Within r²SCAN+U, Ca<sub>2</sub>NbVO<sub>6</sub> (P2<sub>1</sub>/c, No. 14) is found to have a gap slope with pressure of -14.0 meV/GPa, a calculated gap slope with log volume of 2.48 eV, a calculated least direct gap slope with log volume of 1.72 eV, a log moment slope with log volume of 0.26 and a hydrostatic bulk modulus of 177 GPa.
ordered Hg<sub>0.8</sub>Cd<sub>0.2</sub>S (P3m1, No. 156) was studied in r²SCAN+rVV10, where its gap slope with pressure equals 20.6 meV/GPa, its calculated gap slope with log volume equals -1.27 eV, its calculated least direct gap slope with log volume equals -1.27 eV and its hydrostatic bulk modulus equals 61.8 GPa.
Fr<sub>2</sub>RbTaTe<sub>4</sub> (I-42m, No. 121) was studied in r²SCAN+rVV10, where its gap slope with pressure equals -53.1 meV/GPa, its calculated gap slope with log volume equals 0.67 eV, its calculated least direct gap slope with log volume equals 0.67 eV and its hydrostatic bulk modulus equals 12.6 GPa.
Within r²SCAN+rVV10, BaYS<sub>2</sub>F (P4/mmm, No. 123) is found to have a gap slope with pressure of -16.7 meV/GPa, a calculated gap slope with log volume of 1.15 eV, a calculated least direct gap slope with log volume of 1.74 eV and a hydrostatic bulk modulus of 69.1 GPa.
Bi<sub>2</sub>NiMnO<sub>6</sub> (R3, No. 146) was studied in r²SCAN+U, where its gap slope with pressure equals 21.7 meV/GPa, its calculated gap slope with log volume equals -2.68 eV, its calculated least direct gap slope with log volume equals -2.80 eV, its log moment slope with log volume equals 0.24 and its hydrostatic bulk modulus equals 123 GPa.
Within DFT-r2SCAN, CuScS<sub>2</sub> (P3m1, No. 156) is found to have a gap slope with pressure of -15.1 meV/GPa, a calculated gap slope with log volume of 1.37 eV, a calculated least direct gap slope with log volume of -0.25 eV and a hydrostatic bulk modulus of 91.0 GPa.
glaserite-type Tl<sub>2</sub>MoO<sub>4</sub> (P-3m1, No. 164) was studied in DFT-r2SCAN, where its gap slope with pressure equals -187 meV/GPa, its calculated gap slope with log volume equals 5.15 eV, its calculated least direct gap slope with log volume equals 4.37 eV and its hydrostatic bulk modulus equals 27.5 GPa.
Within DFT-r2SCAN, ordered W<sub>0.5</sub>Mo<sub>0.5</sub>O<sub>3</sub> (P2<sub>1</sub>/c, No. 14) is found to have a gap slope with pressure of 146 meV/GPa, a calculated gap slope with log volume of -6.60 eV, a calculated least direct gap slope with log volume of -7.24 eV and a hydrostatic bulk modulus of 45.2 GPa.
Within r²SCAN+U, FeSb2O4 (P42/mbc) is found to have a gap slope with pressure of -94.6 meV/GPa, a calculated gap slope with log volume of 5.11 eV, a calculated least direct gap slope with log volume of 5.11 eV, a log moment slope with log volume of 0.05 and a hydrostatic bulk modulus of 54.1 GPa. When FeSb2O4 (P42/mbc) is measured, the bulk modulus is 49 GPa (298 K, high-pressure X-ray powder diffraction).
PbSeO<sub>4</sub> (P2<sub>1</sub>/c, No. 14) was studied in DFT-r2SCAN, where its gap slope with pressure equals 0.2 meV/GPa, its calculated gap slope with log volume equals -0.01 eV, its calculated least direct gap slope with log volume equals -0.28 eV and its hydrostatic bulk modulus equals 56.1 GPa.
Within r²SCAN+U, GeVF<sub>5</sub> (C2/c, No. 15) is found to have a gap slope with pressure of -34.4 meV/GPa, a calculated gap slope with log volume of 0.81 eV, a calculated least direct gap slope with log volume of 0.20 eV, a log moment slope with log volume of 0.04 and a hydrostatic bulk modulus of 23.5 GPa.
Within r²SCAN+rVV10, NbOF<sub>3</sub> (Cmcm, No. 63) is found to have a gap slope with pressure of -2.0 meV/GPa, a calculated gap slope with log volume of 0.08 eV, a calculated least direct gap slope with log volume of 0.08 eV and a hydrostatic bulk modulus of 40.7 GPa.